First-principles data

PBEsol+SOC predicts that MnAu2 [Immm, No. 71] has a magnetic moment of 1.33 μB per atom. Experiment gives MnAu2 (I4/mmm) a saturation moment per atom of 1.16 μB (in a saturating field, field-induced ferromagnetic state, above 20 kOe).

PBEsol gives B2 TiCo [Pm-3m] a magnetic moment of 0.37 μB per atom.

HSE06 predicts that MnFeCoSi [F-43m] (remark: doubtful) has a magnetic moment of 1.00 μB per atom. In the lab, it shows a saturation moment per atom of 1.012 μB (5 K, SQUID magnetometry).

rVV10 gives orthorhombic CuGeO3 [Pmma] (+0.5% biaxial strain in the (001) plane) (remark: not the ground state) a magnetic moment of 0.20 μB per atom.

PBEsol predicts that Mn2RhB2 [Cmmm, No. 65] has a magnetic moment of 0.76 μB per atom.

HSE12 predicts that MgV2Te4 [C2/m] has a magnetic moment of 0.57 μB per atom.

r2SCAN+rVV10 gives InFeB2O6 [R-3, No. 148] (+1% [11-20] uniaxial strain) (remark: not the ground state) a magnetic moment of 0.50 μB per atom.

r2SCAN predicts that Rb2CrF5 [P4/mmm, No. 123] ((001) biaxial strain, ε = +4.5%) has a magnetic moment of 0.00 μB per atom.

rVV10 predicts that MnFeO3 [R3, No. 146] has a magnetic moment of 0.61 μB per atom.

PBEsol+SOC predicts that Pb2Fe2OS2F2 [I4/mmm] (at 6 GPa) has a magnetic moment of 0.81 μB per atom.

HSE06 predicts that Fe2Si [P-3m1, No. 164] (strained +1.5% in shear between [0001] and [11-20]) has a magnetic moment of 1.65 μB per atom.

HSE06 predicts that Ba3CaFe2O9 [P-3m1, No. 164] has a magnetic moment of 0.00 μB per atom.

mBEEF gives hcp Co (-2% [1-100] uniaxial strain) (remark: doubtful: this method may have relaxed the cell to another structure than the given one) a magnetic moment of 1.93 μB per atom. Measurements on unstrained Co (P63/mmc) find a saturation moment per atom of 1.72 μB (extrapolated to 0 K).

HSEsol gives MgCrCl6 [R-3, No. 148] a magnetic moment of 0.25 μB per atom.

r2SCAN+rVV10 gives Ba2SrMn2O8 [R-3m, No. 166] ((0001) biaxial strain, ε = -0.75%) a magnetic moment of 0.31 μB per atom.

GAM predicts that ZnFeP2O7 [P1, No. 1] has a magnetic moment of 0.36 μB per atom.

PBEsol+SOC gives antiperovskite Co3InN a magnetic moment of 0.53 μB per atom.

HSE06 predicts that Ti2W3C2N3 [P3m1, No. 156] has a magnetic moment of 0.15 μB per atom.

optPBE-vdW gives VMn3Ga2C2 [P3m1, No. 156] a magnetic moment of 0.65 μB per atom.

r2SCAN+D3(BJ) predicts that TiSTe [P-6m2] has a magnetic moment of 0.02 μB per atom.

HSE06 predicts that wolframite-type NiMoO4 [P2/c] (-3% biaxial strain in the (001) plane, other dimensions held) (remark: not the ground state) has a magnetic moment of 0.33 μB per atom.

PBEsol+SOC predicts that CrMn2Ru [Fm-3m, No. 225] (lattice fixed to that of CrMn2Ni) (remark: doubtful: a control may not isolate what it is meant to, or may not be quite as described) has a magnetic moment of 1.01 μB per atom.

vdW-DF-cx gives CoNiMn2 [P4/mmm, No. 123] a magnetic moment of 2.19 μB per atom.

PBEsol+SOC gives FeNi2Te4 [C2/m, No. 12] (+3% biaxial strain in (001), no Poisson relaxation) a magnetic moment of 0.27 μB per atom.

PBEsol predicts that Cu2CdVS2Se2 [Fmm2, No. 42] (lattice fixed to that of Cu2CdSnS2Se2) has a magnetic moment of 0.12 μB per atom.

mBEEF gives ScZrCoZn [P4mm, No. 99] (strained +4.5% in shear between [001] and [100]) a magnetic moment of 0.19 μB per atom.

HSE12 predicts that ZrVSe3Te [P3m1, No. 156] has a magnetic moment of 0.22 μB per atom.

r2SCAN+rVV10 predicts that CaRuO4 [I41/a, No. 88] ((001) biaxial strain, ε = +1%) has a magnetic moment of 0.00 μB per atom.

PBEsol predicts that CoNi3 [R-3m, No. 166] ((0001) biaxial strain, ε = +2.4%) has a magnetic moment of 0.90 μB per atom. Experimentally, unstrained CoNi3 (Fm-3m) has a saturation moment per atom of 0.9 μB (extrapolated to 0 K and infinite field, magnetic induction).

PBEsol gives Ti2Cu3Ga [R-3m, No. 166] (lattice fixed to that of Sc2Cu3Ga) a magnetic moment of 0.47 μB per atom.

HSE06 predicts that L12 MnNi3 [Pm-3m] (-1.6% biaxial strain in the (001) plane) has a magnetic moment of 1.46 μB per atom. As measured, unstrained MnNi3 (Cu3Au type, Pm-3m) has a saturation moment per atom of 1.1 μB (0 K, ordered state).

PBEsol predicts that PdNi2Ga [P4/mmm, No. 123] ((110) biaxial strain, ε = +0.8%) has a magnetic moment of 0.18 μB per atom.